Within PET-OMAD-S (machine-learned potential), Ti2RuAl [P4/mmm, #123] is found to have a C44 of 80.23 GPa, a Poisson's ratio (Voigt–Reuss–Hill average) of 0.347, an aggregate compressional wave velocity VP of 5.859 km/s, a S-wave velocity of the polycrystalline material of 2.837 km/s and a Debye characteristic temperature from elastic data of 386.1 K.
NbZr2CN2 [I4mm] was studied in MACE-MPA-0 (machine-learned potential), where its C44 equals 99.56 GPa, its Poisson's ratio (Voigt–Reuss–Hill average) equals 0.282, its aggregate compressional wave velocity VP equals 7.832 km/s, its S-wave velocity of the polycrystalline material equals 4.317 km/s and its Debye characteristic temperature from elastic data equals 624.3 K.
Within PET-OMat-S (machine-learned potential), RhPtCuAl3 [P4mm, #99] (remark: doubtful: the cell is unstable against strain in DFT) is found to have a C44 of 89.61 GPa and a Poisson's ratio (Voigt–Reuss–Hill average) of 0.388.
TiSiC2 [P-4m2, #115] was studied in PET-OMAD-S (machine-learned potential), where its C44 equals 60.86 GPa, its Poisson's ratio (Voigt–Reuss–Hill average) equals 0.332, its aggregate compressional wave velocity VP equals 8.828 km/s, its S-wave velocity of the polycrystalline material equals 4.431 km/s and its Debye characteristic temperature from elastic data equals 653.3 K.
Experiment gives ZnTe (F-43m) a C44 of 31.2 GPa (cubic), a Poisson's ratio of 0.3 (isotropic average of measured elastic constants), a longitudinal speed of sound of 3.8 km/s (298 K) and a Debye temperature of 223 K. Within DFT-PBEsol, zinc telluride (ZnTe) is found to have a C44 of 32.29 GPa, a Poisson's ratio (Voigt–Reuss–Hill average) of 0.299, an aggregate compressional wave velocity VP of 3.829 km/s, a S-wave velocity of the polycrystalline material of 2.050 km/s and a Debye characteristic temperature from elastic data of 224.8 K.
CsInSe2 [I4/mcm] was studied in PET-OMAD-S (machine-learned potential), where its C44 equals 8.76 GPa, its Poisson's ratio (Voigt–Reuss–Hill average) equals 0.258, its aggregate compressional wave velocity VP equals 2.562 km/s, its S-wave velocity of the polycrystalline material equals 1.463 km/s and its Debye characteristic temperature from elastic data equals 152.1 K.
Within DFT-PBEsol, SrAs2O6 [P-31m] is found to have a C44 of 47.95 GPa, a Poisson's ratio (Voigt–Reuss–Hill average) of 0.281, an aggregate compressional wave velocity VP of 6.439 km/s, a S-wave velocity of the polycrystalline material of 3.556 km/s and a Debye characteristic temperature from elastic data of 507.3 K.
When Al (Fm-3m) at ambient pressure is measured, the longitudinal speed of sound is 6.42 km/s (298 K), the transverse speed of sound is 3080 m/s, or 3.08 km/s (mean value) and the Debye temperature is 420 K (approximate value). When Al (fcc, Fm-3m) at ambient pressure is measured, the C44 is 28 GPa and the Poisson's ratio is 0.345. aluminum (Al) (at 6 GPa) was studied in DFT-PBEsol, where its C44 equals 53.32 GPa, its Poisson's ratio (Voigt–Reuss–Hill average) equals 0.312, its aggregate compressional wave velocity VP equals 7.630 km/s, its S-wave velocity of the polycrystalline material equals 3.988 km/s and its Debye characteristic temperature from elastic data equals 536.3 K.
Within rev-vdW-DF2, L12 Pd3Lu is found to have a C44 of 84.78 GPa, a Poisson's ratio (Voigt–Reuss–Hill average) of 0.310, an aggregate compressional wave velocity VP of 4.414 km/s, a S-wave velocity of the polycrystalline material of 2.318 km/s and a Debye characteristic temperature from elastic data of 302.2 K.
As measured, ZrSiO4 (I41/amd) at ambient pressure has a Debye temperature of 718 K (single crystal, from elastic constants, mean sound speed from measured single-crystal elastic constants). As measured, ZrSiO4 (zircon, I41/amd) at ambient pressure has a C44 of 113.3 GPa, a Poisson's ratio of 0.25 (298 K), a longitudinal speed of sound of 8.935 km/s (single crystal, 298 K, Hill average from single-crystal elastic constants, ultrasonic pulse) and a transverse speed of sound of 4.828 km/s (single crystal, 298 K, Hill average from single-crystal elastic constants, ultrasonic pulse). Within PET-OMAD-S (machine-learned potential), zircon-type ZrSiO4 (at 10 GPa) is found to have a C44 of 107.6 GPa, a Poisson's ratio (Voigt–Reuss–Hill average) of 0.320, an aggregate compressional wave velocity VP of 9.034 km/s, a S-wave velocity of the polycrystalline material of 4.646 km/s and a Debye characteristic temperature from elastic data of 708.8 K.
Within MACE-MPA-0 (machine-learned potential), TiMoAlC [P6_3mc, #186] is found to have a C44 of 111.5 GPa, a Poisson's ratio (Voigt–Reuss–Hill average) of 0.271, an aggregate compressional wave velocity VP of 7.703 km/s, a S-wave velocity of the polycrystalline material of 4.316 km/s and a Debye characteristic temperature from elastic data of 602.9 K.
Within MACE-MPA-0 (machine-learned potential), ordered Hf0.5Zr0.5Ge0.5Si0.5 [P4/mmm, #123] is found to have a C44 of 32.12 GPa, a Poisson's ratio (Voigt–Reuss–Hill average) of 0.271, an aggregate compressional wave velocity VP of 4.894 km/s, a S-wave velocity of the polycrystalline material of 2.743 km/s and a Debye characteristic temperature from elastic data of 336.6 K.
ordered Sc0.5In0.5N [P3m1, #156] was studied in PET-OMat-S (machine-learned potential), where its C44 equals 57.24 GPa, its Poisson's ratio (Voigt–Reuss–Hill average) equals 0.335, its aggregate compressional wave velocity VP equals 5.965 km/s, its S-wave velocity of the polycrystalline material equals 2.971 km/s and its Debye characteristic temperature from elastic data equals 400.4 K.
Within PET-OMAD-S (machine-learned potential), AlB2-type lutetium diboride [P6/mmm, #191] is found to have a C44 of 148.6 GPa, a frequency of the highest optical mode at Γ in the computed cell of 712.5 1/cm, a Poisson's ratio (Voigt–Reuss–Hill average) of 0.197, an aggregate compressional wave velocity VP of 5.998 km/s, a S-wave velocity of the polycrystalline material of 3.684 km/s and a Debye characteristic temperature from elastic data of 545.5 K.
L21 HfPd2In was studied in DFT (LDA), where its C44 equals 77.24 GPa and its Poisson's ratio (Voigt–Reuss–Hill average) equals 0.394.
AgRu3 [I4/mmm, #139] was studied in PET-OMat-S (machine-learned potential), where its C44 equals 128.6 GPa, its Poisson's ratio (Voigt–Reuss–Hill average) equals 0.317, its aggregate compressional wave velocity VP equals 5.645 km/s, its S-wave velocity of the polycrystalline material equals 2.920 km/s and its Debye characteristic temperature from elastic data equals 398.5 K.
Within PET-OMat-S (machine-learned potential), ordered Mg0.5Zn0.5Se [P3m1, #156] is found to have a C44 of 16.59 GPa, a Poisson's ratio (Voigt–Reuss–Hill average) of 0.323, an aggregate compressional wave velocity VP of 4.296 km/s, a S-wave velocity of the polycrystalline material of 2.196 km/s and a Debye characteristic temperature from elastic data of 249.5 K.
L10 PtZn [P4/mmm] was studied in PET-OMAD-S (machine-learned potential), where its C44 equals 80.11 GPa, its Poisson's ratio (Voigt–Reuss–Hill average) equals 0.340, its aggregate compressional wave velocity VP equals 4.221 km/s, its S-wave velocity of the polycrystalline material equals 2.080 km/s and its Debye characteristic temperature from elastic data equals 289.0 K.
Within DFT-PBEsol, Ca2Bi [I4/mmm, #139] is found to have a C44 of 21.19 GPa, a Poisson's ratio (Voigt–Reuss–Hill average) of 0.210, an aggregate compressional wave velocity VP of 3.663 km/s, a S-wave velocity of the polycrystalline material of 2.219 km/s and a Debye characteristic temperature from elastic data of 229.6 K.
Within PET-OMAD-S (machine-learned potential), HfMoCO [P3m1, #156] is found to have a C44 of 60.60 GPa, a Poisson's ratio (Voigt–Reuss–Hill average) of 0.321, an aggregate compressional wave velocity VP of 5.759 km/s, a S-wave velocity of the polycrystalline material of 2.955 km/s and a Debye characteristic temperature from elastic data of 441.2 K.
Experiment gives TaB2 (P6/mmm) a Debye temperature of 452 K (calorimetric, low-temperature heat capacity). Within PET-OMAD-S (machine-learned potential), AlB2-type tantalum diboride is found to have a C44 of 222.2 GPa, a frequency of the highest optical mode at Γ in the computed cell of 787.4 1/cm, a Poisson's ratio (Voigt–Reuss–Hill average) of 0.223, an aggregate compressional wave velocity VP of 6.415 km/s, a S-wave velocity of the polycrystalline material of 3.829 km/s and a Debye characteristic temperature from elastic data of 605.9 K.
Measurements on LaNi2B2C (I4/mmm) find a Debye temperature of 495 K (calorimetric, specific heat). Within PET-OMAD-S (machine-learned potential), lanthanum nickel borocarbide (LaNi2B2C) [I4/mmm, #139] is found to have a C44 of 27.98 GPa, a Poisson's ratio (Voigt–Reuss–Hill average) of 0.354, an aggregate compressional wave velocity VP of 5.739 km/s, a S-wave velocity of the polycrystalline material of 2.726 km/s and a Debye characteristic temperature from elastic data of 405.2 K.
Within DFT-PBEsol, TiNi2Sn [Fm-3m] (at 6 GPa) is found to have a C44 of 91.41 GPa and a Poisson's ratio (Voigt–Reuss–Hill average) of 0.389.
Within DFT-PBEsol, Ti2MoAl5 [P4/mmm, #123] is found to have a C44 of 96.33 GPa and a Poisson's ratio (Voigt–Reuss–Hill average) of 0.278.
Within SevenNet-l3i5 (machine-learned potential), La2Se2S [P-3m1, #164] (remark: doubtful: it relaxed to a cell whose proportions differ from the given one's by over 8%) is found to have a C44 of 32.29 GPa, a Poisson's ratio (Voigt–Reuss–Hill average) of 0.409, an aggregate compressional wave velocity VP of 3.686 km/s, a S-wave velocity of the polycrystalline material of 1.446 km/s and a Debye characteristic temperature from elastic data of 160.1 K.
Heusler TiNi2Ga [Fm-3m] was studied in DFT (LDA), where its C44 equals 106.0 GPa, its Poisson's ratio (Voigt–Reuss–Hill average) equals 0.367, its aggregate compressional wave velocity VP equals 5.900 km/s, its S-wave velocity of the polycrystalline material equals 2.704 km/s and its Debye characteristic temperature from elastic data equals 397.2 K.
B2 VMn was studied in DFT-PBEsol, where its C44 equals 93.87 GPa, its Poisson's ratio (Voigt–Reuss–Hill average) equals 0.292, its aggregate compressional wave velocity VP equals 7.525 km/s, its S-wave velocity of the polycrystalline material equals 4.075 km/s and its Debye characteristic temperature from elastic data equals 601.3 K.
Within PET-OMAD-S (machine-learned potential), ordered Si0.5Ge0.5 [P3m1, #156] is found to have a C44 of 40.40 GPa, a Poisson's ratio (Voigt–Reuss–Hill average) of 0.250, an estimated Vickers hardness (empirical correlation) of 6.882 GPa, an aggregate compressional wave velocity VP of 5.893 km/s, a S-wave velocity of the polycrystalline material of 3.401 km/s and a Debye characteristic temperature from elastic data of 406.0 K.
As measured, NbSi2 (P6422) has a C44 of 145.3 GPa (single crystal, resonant ultrasound spectroscopy), a Poisson's ratio of 0.18 (295 K, resonant ultrasound) and a Debye temperature of 579 K (calorimetric, low-temperature specific heat). Within PET-OMAD-S (machine-learned potential), hexagonal niobium disilicide is found to have a C44 of 112.2 GPa, a Poisson's ratio (Voigt–Reuss–Hill average) of 0.204, an aggregate compressional wave velocity VP of 7.466 km/s, a S-wave velocity of the polycrystalline material of 4.554 km/s and a Debye characteristic temperature from elastic data of 615.4 K.
RbO3I [R3m] was studied in SevenNet-0 (machine-learned potential), where its C44 equals 11.57 GPa, its Poisson's ratio (Voigt–Reuss–Hill average) equals 0.241, its aggregate compressional wave velocity VP equals 2.878 km/s, its S-wave velocity of the polycrystalline material equals 1.681 km/s and its Debye characteristic temperature from elastic data equals 204.6 K.
Within SevenNet-0 (machine-learned potential), ZrRuNiSi2 [I-4m2, #119] is found to have a C44 of 42.57 GPa, a Poisson's ratio (Voigt–Reuss–Hill average) of 0.386, an aggregate compressional wave velocity VP of 5.749 km/s, a S-wave velocity of the polycrystalline material of 2.476 km/s and a Debye characteristic temperature from elastic data of 339.1 K.
Within DFT-PBEsol, ScNi2Ga [Fm-3m, #225] is found to have a C44 of 74.60 GPa, a Poisson's ratio (Voigt–Reuss–Hill average) of 0.336, an aggregate compressional wave velocity VP of 5.505 km/s, a S-wave velocity of the polycrystalline material of 2.734 km/s and a Debye characteristic temperature from elastic data of 386.1 K.